First-principles data

double perovskite Ba2FeWO6 (Fm-3m), aluminum incorporated on the iron sublattice, 1 of 4 replaced by MS1 -> mean density of states in a window of roughly ±0.4 eV centred on EF 0.094 states/eV per atom, spin polarization P close to the Fermi level -77.27 %, net spin magnetic moment per cell 11 μ_B, highest spin moment of any atom 3.621 μ_B
Ta3MoAsP3 (Amm2) by HISS -> mean density of states in a window of roughly ±0.4 eV centred on EF 0.261 states/eV per atom
Sr3Rh4Bi4 (I-42m), copper incorporated on the rhodium sublattice, 1 of 12 replaced by r2SCAN -> length of lattice vector a 8.310 angstrom, c 8.315 angstrom, average nearest-neighbor distance at the 7-coordinate dopant site 2.759 angstrom, relative change in volume per atom -0.116 %
Ti2V3Si4 (010) (P21/c), 9.6 Å thick by r2SCAN -> E_surf 2.6 J m-2
CdAt2 (R-3m), neutral astatine-on-cadmium antisite (site 1 of 2), supercell size: 24 atoms by r²SCAN+D3(BJ) -> mean outward NN displacement Δr around the defect 0.288 angstrom, largest displacement of a host atom 0.289 angstrom
Sr2Fe3O3S2 (Pbam), neutral missing oxygen atom (3-fold site), supercell size: 40 atoms by PBEsol -> mean outward NN displacement Δr around the defect -0.088 angstrom, largest displacement of a host atom 0.141 angstrom
Fr2TaCl6 (Fm-3m) by r²SCAN+SOC -> mean density of states in a window of roughly ±0.2 eV centred on EF 1.067 states/eV per atom
CaMnF6 (Fm-3m) by PBEsol+DMFT -> computed VBM–CBM gap 4.0 eV
AgSn (101) (I4/m), 8.9 Å thick by HSE06 -> E_vac − EF 4.3 eV
La4IrSe2S (P2/m), neutral Se-on-S antisite, 32-atom cell, from the pure elements by PBEsol -> energy of formation 0.5 eV
Pt7Ni (Fm-3m), Fe substituting for Ni, 1 in 4 by HSE06 (remark: doubtful: the cells may be in different spin or electronic states, so their differences needn't come from the stated change) -> substitutional energy -2.7 eV
NaTmS2O8 (010) (P21/m), 10.3 Å thick by HISS -> computed VBM–CBM gap 5.6 eV
Sc2CuGa2 (P4/mbm), (100) surface, 12.9 Å film by HSE12s -> mean density of states in a window of roughly ±0.2 eV centred on EF 0.556 states/eV per atom
Li2UN2 (P-3m1), (11-20) surface, 3.4 Å film by SevenNet-l3i5 (machine-learned potential) -> E_surf 0.7 J m-2
FeCo4 (0001) (R-3m), 12.0 Å thick by MEAM (force field) -> E_surf 2.1 J m-2
LaYBC2 (I4mm), (100) surface, 9.4 Å film by PBEsol (remark: doubtful: the cell's symmetry or starting geometry may have kept it from a lower structure) -> E_vac − EF 3.6 eV
YAM (yttrium aluminium monoclinic) by r2SCAN -> volume per atom 14 Å³ per atom; vs expt.: volume 13.60 Å³/atom (293 K, diffraction)
Fe2Ge (I4/mmm) by HISS -> mean density of states in a window of roughly ±0.2 eV centred on EF 0.286 states/eV per atom, spin polarization P close to the Fermi level -23.57 %, highest spin moment of any atom 3.059 μ_B
Nb3Ru4Cu (100) (I4/mmm), 6.6 Å thick by HISS -> computed VBM–CBM gap 0.0 eV
L21-TiNi2Al, silicon incorporated on the aluminum sublattice, 1 of 8 replaced by PBEsol -> length of lattice vector a 5.814 angstrom, average nearest-neighbor distance at the 8-coordinate dopant site 2.462 angstrom, relative change in volume per atom -0.629 %
CrAl7 (Fm-3m), neutral missing aluminum atom (next to 10 Al and 2 Cr), supercell size: 32 atoms by PBEsol (remark: doubtful) -> net spin magnetic moment per cell 11.89 μ_B
Y2Rh4AlGe3 (P-4m2), gold incorporated on the rhodium sublattice (site 1 of 3), x_Au = 25% by LDA -> mean density of states in a window of roughly ±0.4 eV centred on EF 0.603 states/eV per atom
ytterbium nickel borocarbide (100) (I4/mmm), 5.2 Å thick by HSE06 -> mean density of states in a window of roughly ±0.2 eV centred on EF 0.218 states/eV per atom
BaSrSi (Pnma), neutral strontium-on-barium antisite, vs. pure elements, 24 atoms/cell by r2SCAN -> energy of formation 0.1 eV